DFT results

Within r2SCAN+rVV10, trigonal Hg₂Tl₇ (space group P3̄m1) is found to have a formation energy from the elements of -0.01 eV atom⁻¹.
Within r2SCAN+U with independent particles and r2SCAN+U's gap, Ga4V2O9 (space group C2/m) (gap: own, wavelength: 589, thickness: 30) is found to have an abs. coeff. (589 nm) of 0.64 per μm, a photovoltaic efficiency limit for an absorber thickness of 30 nm of 1.46 % and an ε∞ (IPA) of 4.21.
orthorhombic PdSn (space group Pnma) was studied in r2SCAN, intrinsic part, bands filled at 300 K, where its r2SCAN spin Hall conductivity with spin polarization parallel to the spin current equals 43 ħ/e S/cm and its σSH (r2SCAN) equals 132 ħ/e S/cm.
Within r²SCAN, CaY2S3 (space group P-3m1) is found to have a formation energy from the elements of -2.33 eV atom⁻¹.
tetragonal NaGdPd₂F₈ (space group I422) was studied in Boltzmann equation in r2SCAN (remark: without scattering by spins), where its κL,max/κL,min at 300 K (r2SCAN, BTE) equals 1.44, its smallest principal value of the lattice thermal conductivity tensor at 300 K from the Boltzmann transport equation with r²SCAN equals 2.84 W/mK and its average lattice thermal conductivity at 300 K (r2SCAN) equals 3.3 W/mK.
tetragonal MoCu₄Si₃ (space group P4/mmm) was studied in r²SCAN, where its majority-minus-minority spin polarisation of the current equals 0.00 %, its lowest intraband plasma frequency over all polarization directions equals 4.56 eV, its highest Drude plasma frequency along any direction equals 4.82 eV, its ρλ figure of merit equals 13.6 10⁻¹⁶ Ω m², its ρλ along the best axis equals 13.1 10⁻¹⁶ Ω m² and its product of bulk resistivity and mean free path along the least favourable axis equals 13.9 10⁻¹⁶ Ω m².
half-Heusler TiPdSn (space group F4̄3m) was studied in Boltzmann equation in r2SCAN, where its coherence fraction κC/(κP + κC) at 300 K from r2SCAN BTE calculations equals 0.49 %, its κL,max/κL,min at 300 K (r2SCAN, BTE) equals 1.00, its r2SCAN phonon thermal conductivity κph in the direction of poorest heat conduction at 300 K equals 14.5 W/mK, its r2SCAN BTE mode-averaged phonon linewidth normalized by frequency at 300 K equals 0.57 % and its average lattice thermal conductivity at 300 K from the Boltzmann transport equation with r2SCAN equals 14.55 W/mK.
rhombohedral La₃YO₆ (space group R3̄) was studied in r2SCAN with the gap of HSE06, with independent particles, where its highest principal refractive index n_max (λ → ∞) equals 1.93 and its effective single-oscillator energy equals 9.9 eV.
Within r2SCAN, from the optical spectrum, orthorhombic BaPd₂In₃ (space group Cmcm) is found to have a conduction-electron plasma energy of 3.64 eV.
tetragonal Y₂Cu₂In (space group P4/mbm) was studied in r²SCAN, where its hyperbolic bandwidth equals 0.00 eV, its chroma C* equals 6, its L* equals 73, its colour coordinate a* equals 6, its CIE b* equals 0.0 and its smallest eigenvalue of the plasma frequency tensor equals 3.35 eV.
Within r²SCAN, Sr2GeSe4 (space group Ama2) is found to have a volume per atom of 29.4 Å^3/atom. As measured, it has a volume of 28.70 Å³/atom (diffraction).
tetragonal AgMg₂AlTe₄ (space group I4̄2m) was studied in PBEsol, with HSE06's band energies, where its acoustic phonon contribution to electron resistivity (to the nearest 5%) equals 5 %, its electron transport relaxation time τe equals 65 fs, its best-axis electron mobility from a full-matrix-element calculation equals 640 cm² V⁻¹ s⁻¹, its n-type Seebeck coefficient magnitude predicted by that model for 10¹⁸ carriers/cm³ equals 240 uV/K, its n-type density-of-states effective mass from HSE06 bands equals 0.17 m₀ and its ab-plane electron mobility μe for tetragonal, trigonal or hexagonal symmetry equals 640 cm² V⁻¹ s⁻¹.
rhombohedral Al₂CS (space group R3̄m) (temperature: 300) was studied in Boltzmann equation in r2SCAN+rVV10, where its average lattice thermal conductivity at 300 K (r2SCAN) equals 67.68 W/mK, its smallest principal value of the lattice thermal conductivity tensor at 300 K from the Boltzmann transport equation with r²SCAN equals 4.53 W/mK, its κL,max/κL,min at 300 K (r2SCAN, BTE) equals 21.90, its r2SCAN BTE mode-averaged phonon linewidth normalized by frequency at 300 K equals 0.49 % and its coherence fraction κC/(κP + κC) at 300 K from r2SCAN BTE calculations equals 0.11 %.
Within Meep, on PBEsol, orthorhombic Y₄AsTe₃ (space group Cmmm) (gap: HSE06) is found to have a mask-induced best-focus difference between two pitches of 7.8 nm and an image contrast of the mask's dense lines of 93.8 %.
Within fully quasi-harmonic phonons in HSE06 (with r2SCAN's k-mesh correction), chalcopyrite AgAlTe₂ is found to have a mean linear thermal expansivity at T = 300 K from fully quasi-harmonic HSE06 phonons of 9.1 10⁻⁶/K.
monoclinic Ga₂S₃ was studied in full matrix elements in PBEsol, on HSE06's bands, where its electron mobility calculated with full electron–phonon matrix elements equals 160 cm² V⁻¹ s⁻¹.
orthorhombic Na₃Cd₂In₉ (space group Immm) was studied in r2SCAN+rVV10, where its net magnetic moment μ equals 0.00 μ_B/atom.
The (221) surface of PtAg3 (space group Pm-3m) was studied in r²SCAN, where its specific surface energy equals 1.23 J m⁻².
Within derived from AMSET without the carriers' screening of phonons (r2SCAN's bands fitted to HSE06's, with spin-orbit coupling), and from the phonons' Boltzmann equation (r2SCAN+rVV10), zincblende MgTe is found to have a maximum n-type thermoelectric figure of merit at 600 K (κL scaled from 300 K) of 0.0709.
Within r²SCAN, BiReO4 (space group Cmcm) is found to have a formation energy from the elements of -1.58 eV atom⁻¹.
tetragonal YCu₂Ge₂ (space group I4/mmm) was studied in r²SCAN, where its line resistivity at 8 nm linewidth and 300 K (square cross-section, r2SCAN with any spin-orbit coupling correction) equals 36.7 μΩ·cm, its Drude relaxation time at 300 K (r2SCAN, with any spin-orbit correction) equals 15.3 fs, its electrical resistivity due to phonon scattering at 77 K in the Ziman approximation, using r2SCAN with any correction for spin-orbit interaction equals 2.37 μΩ·cm, its Drude plasma energy at the r2SCAN level, with any correction for the spin-orbit interaction equals 4.76 eV, its temperature coefficient of the phonon-limited resistivity at 300 K (r2SCAN, with any spin-orbit correction) equals 0.358 % per K and its ρ_max/ρ_min over directions (r2SCAN, SOC-corrected where applicable) equals 1.15.
A (1 1 0)-oriented surface of orthorhombic ordered Ba₀.₄Sr₀.₄Ca₀.₂TiO₃ (space group Amm2) was studied in r²SCAN, where its specific surface energy equals 1.29 J m⁻².
Within r²SCAN, rhombohedral CuNiF₆ (space group R3̄) is found to have an elastic shear modulus of 23 GPa and a Young's modulus of elasticity of 60 GPa.
A (2 1 0)-oriented surface of cubic TaGe (space group P2₁3) was studied in r²SCAN, where its workfunction equals 4.57 eV.